1. defect chalcopyrite HgAl2Se4: HSEsol calculated E_gap 2.43 eV
2. Li2Pt (space group P6/mmm, #191): PBE total magnetic moment per atom 0.00 μB per atom
3. CdFe2SiO6 (space group P-1, #2): PBE maximum magnetic moment on an individual atom 3.43 μ_B, net magnetization 0.00 T, energy of the lowest non-ferromagnetic order relative to the ferromagnetic state -331 meV per magnetic atom
4. Na2LiBO3 (space group P21/m, #11): HSE06 calculated E_gap 5.14 eV
5. V4C2N (space group Pnma): r2SCAN (remark: the magnetic order is undecided) maximum magnetic moment on an individual atom 0.59 μ_B, net magnetization 0.04 T, magnitude of the spin polarization at the Fermi level 1 %
6. Ca3Mn2N2F4 (space group Immm, #71): r2SCAN maximum magnetic moment on an individual atom 3.47 μ_B, net magnetization 0.00 T, energy of the lowest non-ferromagnetic order relative to the ferromagnetic state -690 meV per magnetic atom
7. sodium perrhenate (space group P-1, #2): PBE theoretical density 3.06 g/cm3, cohesive energy 5.45 eV atom⁻¹ [experiment: NaReO4 (I41/a): density 5.39 g/cm³ (298 K)]
8. AsNS2F6 (space group C2/m, #12): rev-vdW-DF2 mean atomic volume 16.0 Å³/atom
9. Ruddlesden-Popper strontium orthotitanate(001) (space group I4/mmm, #139): DD-RSH-CAM, with the vacuum from r²SCAN E_vac − E_VBM (DD-RSH-CAM) 5.37 eV, EA (DD-RSH-CAM) 0.54 eV
10. DyCu4Pb (space group F-43m, #216): r2SCAN (remark: 4f moments left out) total magnetic moment per atom 0.00 μB per atom
11. Cr4GeS8 (space group F-43m, #216): r2SCAN theoretical density 3.63 g/cm3, formation energy ΔE_cp relative to the most competing phases 20 meV/atom, cohesive energy 4.06 eV atom⁻¹
12. KAgSe (space group P4/nmm): HSE06 heat of formation -0.78 eV atom⁻¹
13. UZrO4Cl2 (space group Pm, #6), spin-restricted: r²SCAN+rVV10 calculated min. direct gap 0.73 eV
14. Ca3Ta2Mo2O12 (space group Pm, #6): r²SCAN+U theoretical density 6.07 g/cm3, formation energy ΔE_cp relative to the most competing phases 35 meV/atom
15. Co2GaGe2 (space group P-3m1, #164): r2SCAN total magnetic moment per atom 0.00 μB per atom
16. K15F16 (space group I4/m, #87), spin-restricted: r²SCAN+rVV10 heat of formation -2.85 eV atom⁻¹
17. rubidium hexafluoronickelate(IV) (space group Fm-3m, #225): r²SCAN+U mean atomic volume 16.5 Å³/atom [experiment: volume 16.83 Å³/atom (diffraction)]
18. calcium iodide (space group P-3m1, #164): vdW-DF3-opt2 theoretical density 4.14 g/cm3, formation energy ΔE_cp relative to the most competing phases -646 meV/atom [experiment: density 3956 kg/m³ (298 K)]
19. ReP2O7 (space group R-3, #148): r2SCAN maximum magnetic moment on an individual atom 1.49 μ_B, net magnetization 0.00 T, energy of the lowest non-ferromagnetic order relative to the ferromagnetic state -4 meV per magnetic atom
20. Rh3CuGa2 (space group P-3m1): PBE heat of formation -0.51 eV atom⁻¹
21. Pt2CuB2 (space group P63/mmc, #194): r2SCAN total magnetic moment per atom 0.00 μB per atom
22. MgGa2 (space group P63/mmc): PBE mean atomic volume 19.3 Å³/atom [experiment: volume 19.01 Å³/atom (diffraction)]
23. BaYO(BO3) (space group P-6, #174): r2SCAN electronic contribution to the dielectric constant from r2SCAN 3.40
24. Zr4VSi3 (space group I4/mcm): PBE mean atomic volume 17.7 Å³/atom